Simulation summary

alpha-Bi2SeO5 [Aem2], -0.8% uniaxial strain along [001] by rVV10 → volume 16.4 Å³ per atom [experiment: unstrained Bi2SeO5 (Aem2): volume 15.91 Å³/atom (293 K, diffraction)]